| compound | space group | case | lab value | method | remark | result |
|---|---|---|---|---|---|---|
| ordered Cd0.25Zn0.75S0.75Se0.25 | Cm, no. 8 | under biaxial strain of +1.6% in the (001) plane | - | PET-MAD-S 1.6 (machine-learned potential) | - | volume 22.1 Å³/atom |
| alpha-germanium telluride | - | under 3 GPa | GeTe (Fm-3m) at ambient pressure: volume = 27.27 Å³/atom (diffraction) | PBEsol | - | volume 24.8 Å³/atom |
| ZrTa3Si4 | Pmmm, no. 47 | - | - | PBEsol | - | density of states within about 0.2 eV of the Fermi level 0.389 states/eV per atom |
| TiTa2NbN4 | P2/m, no. 10 | under 6 GPa | - | r²SCAN | - | longest distance from Ta to its first shell of neighbours 2.205 Å; change in volume -1.767 % |
| wurtzite silicon carbide | - | under biaxial strain of +0.75% in the (0001) plane | unstrained SiC (2H, P63mc): band gap = 3.3 eV (298 K, indirect, approximate) | PBE0@PBE | - | calculated band gap 3.89 eV |
| Na2HfMoO6 | R3, no. 146 | uniaxial strain ε = +0.5% along [1-100] | - | PBEsol | - | calculated band gap 1.81 eV |
| manganese disulfide (MnS2) | Pnnm, no. 58 | - | - | HSEsol | - | magnetic moment 0.00 μB/atom |
| copper (Cu) | Fm-3m, no. 225 | - | bulk modulus = 140 GPa (fcc) | AM05 | - | bulk modulus 173 GPa |
| Al5BN6 | P3m1, no. 156 | - | - | PBEsol | - | volume 9.8 Å³/atom |
| IrCoCu4Al6 | P2/m, no. 10 | under 8 GPa | - | PBE | - | density of states within about 0.4 eV of the Fermi level 0.337 states/eV per atom |
| D019 V3Sn | P6_3/mmc, no. 194 | under 8 GPa | - | r²SCAN | - | density of states within about 0.2 eV of the Fermi level 1.137 states/eV per atom |
| AlBiO4 | P63mc | - | - | PBEsol | - | calculated smallest direct gap 0.758 eV |
| zirconium diselenide (ZrSe2) | P-3m1, no. 164 | uniaxially strained by -4.5% along [11-20], zero transverse strain | - | GFN1-xTB (tight binding) | doubtful: it relaxed to a cell whose proportions differ from the given one's by over 8% | lowest optical phonon at the zone centre (negative if imaginary) 134.4 cm⁻¹ |
| delafossite copper indium oxide | R-3m, no. 166 | uniaxial strain ε = -2% along [0001] | - | PBE | - | mean transverse strain 0.841 % |
| ordered Zr0.75Ti0.25O2 | Pm-3m, no. 221 | - | - | AM05 | - | calculated band gap 1.65 eV |
| Zr2FeBiTe2 | P-4m2, no. 115 | - | - | PBEsol | - | volume 22.2 Å³/atom |